First-principles data

* ScTa2Ga4, (101) film, about 13 Å thick (on the ordered crystal's own axes), with In for the outermost Ga: DFT (PBEsol) ⟨dNN⟩ 2.684 Å, z_max − z_min of the atomic positions 11.69 Å, minimum distance d_min from a substitution site to any atom in the rest of the slab 2.747 Å
* ordered Ga0.125Al0.875Sb (space group No. 25): hybrid DFT (HSE06) ΔEf -0.28 eV atom⁻¹
* vanadium digermanide (VGe2) (space group No. 180), (11-20)-oriented surface, 8.7 Å film: MACE-MPA-0 (machine-learned potential) specific surface energy 1.27 J/m2
* CdInGaO4 (space group No. 8), neutral vacancy on the oxygen sublattice (VO) (next to 1 Cd, 1 Ga and 2 In), 28-atom cell, from the pure elements: DFT (PBEsol) formation enthalpy 3.02 eV
* ordered LaSe0.25S0.75 (space group No. 221): DFT (r2SCAN) average volume per atom 26.3 Å³ per atom
* ordered Sn0.25Ge0.75 (space group No. 25): DFT (r2SCAN) a-axis length 4.154 Å, unit cell dimension b 6.853 Å, lattice parameter c 7.236 Å, density 5.427 g/cm³, ⟨dNN⟩ 2.508 Å, minimum pair distance r_min (H atoms omitted) 2.457 Å
* palladium(II) selenide (PdSe) (space group No. 84), yttrium substituting for palladium (YPd) (site 1 of 3), 1 in 16: DFT (PBEsol) substitution energy E_sub -3.08 eV
* LaAu2ZnGa (space group No. 119), nickel substituting for gold (NiAu), 1 in 10: hybrid DFT (HSE06) electronic DOS in a window of about ±0.4 eV centered on the Fermi energy 0.513 states/eV per atom
* YSc3Ni4 (space group No. 166): DFT (PBEsol) electronic DOS in a window of about ±0.4 eV centered on the Fermi energy 0.679 states/eV per atom
* (10-10)-oriented PdNi3 surface (space group No. 166), 5.9 Å film: EAM (force field) specific surface energy 1.77 J/m2
* (11-20)-oriented PdNiCu2 surface (space group No. 166), 6.5 Å film: v2-sregTM (remark: doubtful) workfunction 4.68 eV
* BaMgBiH (space group P3m1), neutral H vacancy, 32-atom cell: r²SCANh (remark: doubtful) computed widest band gap in the vicinity of the Fermi level 0.972 eV
* WReSe4 (space group No. 59), 2D form, 3 layers: r²SCAN+D3(BJ) electronic DOS in a window of about ±0.2 eV centered on the Fermi energy 0.408 states/eV per atom
* ordered Ta3W0.5Mo0.5 (space group No. 139), neutral tungsten-on-molybdenum antisite (WMo), 32-atom cell, from the pure elements: hybrid DFT (HSE06) (remark: doubtful: it includes the strain energy of another functional's geometry) formation enthalpy 0.25 eV
* lithium zinc phosphate (LiZnPO4) (space group No. 82), (100)-oriented surface, 9.5 Å film: optB88-vdW E_vac − E_VBM 7.65 eV
* Mo3VS3Se5 (space group P3m1), Sb substituting for Se (site 4 of 5), 1 in 15: r²SCAN+D3(BJ) substitution energy E_sub 2.19 eV
* ordered Cd0.5Hg0.5S0.25Se0.75 (space group No. 156): MACE-MPA-0 (machine-learned potential) average volume per atom 29.6 Å³ per atom
* PdCu3 (space group No. 139): MEAM (force field) average volume per atom 12.0 Å³ per atom; vs experiment: PdCu3 (P4/mmm): volume = 12.50 Å³/atom (diffraction)
* CsBaIrH6 (space group No. 216), neutral barium self-interstitial (Ba_i), 72-atom cell: DFT (PBEsol) maximum host-atom displacement 0.228 Å
* tin arsenide (SnAs) (space group No. 107), neutral vacancy on the arsenic sublattice (VAs), 32-atom cell, Sn-rich: DFT (PBEsol) formation enthalpy 0.74 eV
* SrPd4In (space group F-43m), Cu substituting for Pd, 1 in 16: DFT (r2SCAN) electronic DOS in a window of about ±0.4 eV centered on the Fermi energy 0.389 states/eV per atom
* (100)-oriented RhAl8 surface (space group No. 139), 16.8 Å film: WC workfunction 3.76 eV
* Au4Ag2Li3 (space group No. 12): optPBE-vdW electronic DOS in a window of about ±0.4 eV centered on the Fermi energy 0.249 states/eV per atom
* SrSn2Te3 (space group Pmc21), Bi substituting for Sn (6-fold site), 1 in 8: DFT (r2SCAN) substitution energy E_sub 0.82 eV
* HfSnTe4 (space group No. 36), bismuth substituting for tellurium (BiTe) (site 4 of 4), 1 in 24: r²SCAN+rVV10 (remark: doubtful: it includes the strain energy of another functional's geometry) substitution energy E_sub 0.94 eV
* Cu2SiS3 (space group No. 36): DFT (PBEsol) ΔEf -0.50 eV atom⁻¹
* BeNaAgSiSe4 (space group I-4): hybrid DFT (HSE06) effective mass of electrons 0.20 mₑ
* rock-salt SnSe (space group Fm-3m), Co substituting for Sn, 1 in 16: hybrid DFT (HSE06) (remark: doubtful: the moment doesn't fit the electron count, so bands are partly filled on this k-mesh) computed highest occupied to lowest unoccupied eigenvalue gap 0.000 eV, net μ_spin per cell 2.75 Bohr magnetons, largest local magnetic moment (spin contribution) 2.563 Bohr magnetons
* Au2Ag3 (space group C2/m), (001) surface, 13.6 Å film: hybrid DFT (HSE06) computed Eg 0.00 eV
* Nb3SnS6 (space group No. 182), vanadium substituting for niobium (site 2 of 2), 1 in 12: SG4 (remark: doubtful: it includes the strain energy of another functional's geometry) substitution energy E_sub 0.71 eV
* Ca2MgCu2 (space group No. 164): DFT (LDA) electronic DOS in a window of about ±0.4 eV centered on the Fermi energy 0.686 states/eV per atom
* La2Ni2GeAs (space group No. 187), neutral germanium self-interstitial (Ge_i), 24-atom cell, from the pure elements: PET-OMAD-S (machine-learned potential) formation enthalpy 0.09 eV